{"compound": "SrTiN2", "space_group": "P4/nmm", "method": "HSE06 hybrid DFT", "calculated bandgap energy [eV]": 1.9, "experiment": "band gap = 1.63 eV (polycrystal, optical absorption edge)"}
{"compound": "MnPdSb6", "space_group": "C2/m", "method": "r2SCAN meta-GGA", "calculated bandgap energy [eV]": 0.0}
{"compound": "Ag₂GeS₂Se", "space_group": "Cmc2₁, orthorhombic", "method": "HSE06+D3", "calculated bandgap energy [eV]": 1.6}
{"compound": "Cd₃ClI₂Sb", "space_group": "Pm, monoclinic", "method": "HSE06 hybrid DFT", "calculated bandgap energy [eV]": 1.5}
{"compound": "thorutite (O₆ThTi₂)", "method": "HSE06 hybrid DFT", "calculated bandgap energy [eV]": 4.7}
{"compound": "In₃O₆Sc", "space_group": "R3, rhombohedral", "method": "HSE06 hybrid DFT", "calculated bandgap energy [eV]": 3.8}
{"compound": "AsTl", "space_group": "C2/m, monoclinic", "method": "HSE06 hybrid DFT", "calculated bandgap energy [eV]": 0.0}
{"compound": "CuInMg₂Se₄", "space_group": "Pmn2₁, orthorhombic", "method": "HSE06 hybrid DFT", "calculated bandgap energy [eV]": 1.9}
{"compound": "Ca₂MnS₃", "space_group": "Pnma, orthorhombic", "method": "HSE06 hybrid DFT", "calculated bandgap energy [eV]": 3.0}
{"compound": "CaCu₃Mn₂O₁₂Ru₂", "space_group": "Pn-3, cubic", "method": "r2SCAN meta-GGA", "calculated bandgap energy [eV]": 0.0}
{"compound": "rock-salt SrSe", "space_group": "Fm-3m", "method": "HSE06 hybrid DFT", "calculated bandgap energy [eV]": 3.1, "experiment": "band gap = 3.81 eV (NaCl structure, 2 K, indirect, X-Gamma)"}
{"compound": "Lu₃O₇Ta", "space_group": "C222₁, orthorhombic", "method": "G0W0 with spin-orbit coupling", "calculated bandgap energy [eV]": 5.5}
{"compound": "LuMoO4", "space_group": "P2/c", "system": "no spin", "method": "r²SCANh", "calculated bandgap energy [eV]": 0.0}
{"compound": "Li2CdGeTe4", "space_group": "I-42m", "method": "HSE06 hybrid DFT", "calculated bandgap energy [eV]": 1.5}
{"compound": "Ag2S3", "space_group": "Fdd2", "method": "DD-r²SCANH with spin-orbit coupling", "calculated bandgap energy [eV]": 1.9}
{"compound": "As₂GeK₂", "space_group": "Ibam, orthorhombic", "method": "r²SCAN+rVV10", "calculated bandgap energy [eV]": 1.1}
{"compound": "Cu2CdSiSe4", "space_group": "Pmn21", "method": "r2SCAN meta-GGA", "calculated bandgap energy [eV]": 0.8}
{"compound": "STeZn₂", "space_group": "I-42d, tetragonal", "method": "HSE06 hybrid DFT", "calculated bandgap energy [eV]": 2.6, "experiment": "ZnS0.5Te0.5 (alloy): band gap = 2.36 eV"}
{"compound": "Na₄O₄Ti", "space_group": "P-1, triclinic", "system": "start: r²SCAN", "method": "GW (G0W0@r²SCAN)", "calculated bandgap energy [eV]": 6.0}
{"compound": "In2TeO6", "space_group": "P321", "method": "DD-r²SCANH with spin-orbit coupling", "calculated bandgap energy [eV]": 4.2}
{"compound": "Li3VO4", "space_group": "Pmn21", "method": "an optimally tuned hybrid", "calculated bandgap energy [eV]": 7.0, "experiment": "optical gap = 3.87 eV (single crystal, UV-visible transmission edge)"}
{"compound": "Ge₂Na₄Te₅", "space_group": "P-1, triclinic", "method": "an optimally tuned hybrid with spin-orbit coupling", "calculated bandgap energy [eV]": 2.2}
{"compound": "Cu2InAlSe2S2", "space_group": "C2", "method": "HSE06 hybrid DFT", "calculated bandgap energy [eV]": 1.7}
{"compound": "chalcopyrite BeSnAs2", "space_group": "I-42d", "method": "G0W0 with spin-orbit coupling", "calculated bandgap energy [eV]": 1.4}